With vdW-DF-cx, we obtain for In<sub>2</sub>Na<sub>2</sub>SiS<sub>6</sub> [Cc] a theoretical band gap of 2.31 eV. As measured, it has a band gap of 3.27 eV (monoclinic).
With SCAN, we obtain for MnBr2 [P-3m1] a volume of 27.5 Å³ per atom.
With B3LYP, we obtain for Bi<sub>2</sub>Cs<sub>3</sub>I<sub>6</sub>Cl<sub>3</sub> [P-3m1] (remark: it relaxed far from the starting structure) an energy of formation of -1.25 eV per atom.
Calculations on rock-salt ZrN [Fm-3m] with HSE06+D3 yield an isotropic shear modulus of 178 GPa, an isotropic Young's modulus of 444 GPa, an isotropic Poisson's ratio of 0.249, an elastic constant C11 of 645 GPa, an elastic constant C12 of 119 GPa and an elastic constant C13 of 119 GPa. As measured, ZrN (Fm-3m) has a shear modulus of 159 GPa (NaCl type), a Young's modulus of 510 GPa (fcc), a Poisson's ratio of 0.25, a C11 of 471 GPa (rock salt) and a C12 of 88 GPa (295 K, neutron scattering).
Calculations on B2 MgAg [Pm-3m] with r2SCAN+D4 yield an elastic constant C33 of 93.0 GPa, an elastic constant C44 of 56.7 GPa and an elastic constant C66 of 56.7 GPa. As measured, MgAg (Pm-3m) has a C44 of 47.55 GPa (single crystal, 300 K, ultrasonic pulse-echo).
Calculations on gold monoiodide [P4<sub>2</sub>/ncm] with BLYP (remark: it relaxed far from the starting structure) yield a lattice constant a of 5.676 Å and a lattice constant c of 22.994 Å. Experimentally, AuI (P42/ncm) has a = 4.35 Å (AuI type, tetragonal).
With r2SCANh, we obtain for heazlewoodite (trinickel disulfide) a volume of 13.0 Å³ per atom. Experimentally, it has a volume of 13.60 Å³/atom (diffraction).
With rVV10, we obtain for perovskite YTiO3 [Pnma] an energy of formation of -3.43 eV per atom.
Calculations on MgCu2 [Fd-3m] with optB88-vdW yield a volume of 14.5 Å³ per atom. Experiment gives MgCu2 (Fd-3m) a volume of 14.42 Å³/atom (diffraction).
Calculations on Al<sub>3</sub>Ni<sub>2</sub>Ce [P6/mmm] with PBE0 yield an energy of formation of -0.68 eV per atom.
Calculations on barium titanium germanate [Cmm2] with LDA yield a theoretical band gap of 3.87 eV.
Calculations on Na<sub>3</sub>Li(SO<sub>4</sub>)<sub>2</sub>·6H<sub>2</sub>O [R3c] with PBE+D3 yield an energy of formation of -1.43 eV per atom.
Calculations on Gd2O3 [Ia-3] with rev-vdW-DF2 yield a volume of 15.8 Å³ per atom. As measured, it has a volume of 15.70 Å³/atom (diffraction).
With revPBE, we obtain for olivine-type cadmium orthogermanate a volume of 14.7 Å³ per atom. When it is measured, the volume is 13.54 Å³/atom (diffraction).
Calculations on hcp holmium with vdW-DF3-opt2 (remark: 4f moments left out) yield a spin moment of Ho of 0.00 μB. Experimentally, it has an ordered moment of 9.5 μB (hexagonal, for Ho, neutron diffraction).
Calculations on anglesite (PbSO4) [Pnma] with LAK yield a volume of 13.6 Å³ per atom.